1. orthorhombic WPt2Si3 [Pmc21]: r²SCAN mean atomic volume 14.8 Å^3/atom
2. In5GaSe6, sheet, +2% biaxial strain in its plane: BLYP electron affinity (EA) 4.20 eV
3. rhombohedral ordered Ge0.9Si0.1 [R3m], applied [1-100]–[0001] shear of +2.25%: DFT-LDA (remark: doubtful: the gap is so narrow that the bands may be crossed or inverted) calculated bandgap 0.11 eV
4. trigonal CuZn5O6 [P3m1]: GGA-PBEsol heat of formation -1.30 eV atom⁻¹
5. tetragonal GeSb2Se4 [I-4m2], under 1.5 GPa: r²SCAN lattice constant a 5.651 Å, c lattice constant 11.15 Å, ρ 5.898 g/cm³, mean nearest-neighbour (NN) spacing 2.793 Å, minimum first-shell distance around Se 2.752 Å, longest Se bond length in the first coordination shell 2.834 Å
6. WMoO6 [Cmm2]: GGA-PBEsol (remark: doubtful: it includes the strain energy of another functional's geometry) heat of formation -2.10 eV atom⁻¹
7. cubic lead titanate [Pm-3m]: GGA-PBEsol heat of formation -2.38 eV atom⁻¹ [expt.: PbTiO3 (macedonite, P4mm): formation enthalpy = -1198.7 kJ/mol (298.15 K)]
8. monoclinic copper diphosphide (CuP2) [P21/c], +0.8% uniaxial deformation along [010]: GGA-PBEsol frequency of the lowest Γ-point optical mode (negative values denote imaginary frequencies) 92.43 cm-1
9. orthorhombic Ba2GaVO6 [Pmm2]: PET-OMAD-S (machine-learned potential) frequency of the lowest Γ-point optical mode (negative values denote imaginary frequencies) -358.6 cm-1
10. hexagonal ordered In0.5Ga0.5S [P-6m2]: DFT-LDA mh* (harmonic average over directions) 0.276 m_0
11. monoclinic palladium diarsenide (PdAs2) [C2/c]: PET-OMat-S (machine-learned potential) mean atomic volume 20.5 Å^3/atom [expt.: PdAs2 (Pa-3): volume = 17.87 Å³/atom (diffraction)]
12. tetragonal MgSnSe2 [P4/mmm]: revPBE mean density of states in a window of roughly ±0.2 eV centred on EF 0.071 states/eV per atom
13. monoclinic In2GeSiO7 [Cm]: GGA-PBEsol heat of formation -2.03 eV atom⁻¹
14. gray selenium (Se), under 2 GPa: PBE+D3 frequency of the lowest Γ-point optical mode (negative values denote imaginary frequencies) 135.4 cm-1
15. tetragonal bismuth oxyiodide: GW (G0W0@PBE) calculated Eg^dir 2.676 eV [expt.: smallest direct gap = 1.94 eV (298 K, optical absorption)]
16. GaTe, sheet: GGA-PBE calculated bandgap 1.46 eV
17. monoclinic ordered ZnS0.5Se0.5 [Cm]: PBE+D3(BJ) calculated Eg^dir 1.707 eV
18. ZB indium phosphide, -2% uniaxial deformation along [111]: GFN1-xTB (tight binding) mean atomic volume 26.4 Å^3/atom [expt.: unstrained InP (F-43m): volume = 25.03 Å³/atom (diffraction)]
19. tetragonal RuNiPt2 [P4/mmm]: PET-OMat-S (machine-learned potential) frequency of the lowest Γ-point optical mode (negative values denote imaginary frequencies) 106.3 cm-1
20. monoclinic GaIn2BSb4 [Pm]: PET-OMat-S (machine-learned potential) Voigt–Reuss–Hill shear modulus 22.41 GPa, VRH-averaged elastic modulus E 57.67 GPa
21. rhombohedral InGaAl2Se6 [R3]: MACE-MPA-0+D3(BJ) (machine-learned potential) frequency of the lowest Γ-point optical mode (negative values denote imaginary frequencies) 58.89 cm-1
22. hexagonal PrRu3B2 [P6/mmm], (0001) in-plane biaxial strain of -1%: GGA-PBEsol mean density of states in a window of roughly ±0.2 eV centred on EF 1.385 states/eV per atom, spin polarization ratio near the Fermi energy 10.45 %, maximum local spin moment 0.211 μB, strain energy 40.32 meV per atom, ⟨σ∥⟩ (tension positive) -4.904 GPa
23. HfWN2 [P-6m2], +4.5% biaxial strain in the (0001) plane, other dimensions held: r²SCAN mean density of states in a window of roughly ±0.2 eV centred on EF 0.275 states/eV per atom, average electron speed at the Fermi level 2.715 10⁵ m/s, strain energy 96.32 meV per atom, ⟨σ∥⟩ (tension positive) 28.61 GPa
24. rhombohedral ordered Hg0.5Zn0.5Te [R3m], (0001) in-plane biaxial strain of +2%: rev-vdW-DF2 (remark: without LO-TO splitting) highest optical phonon frequency at Γ 173 cm-1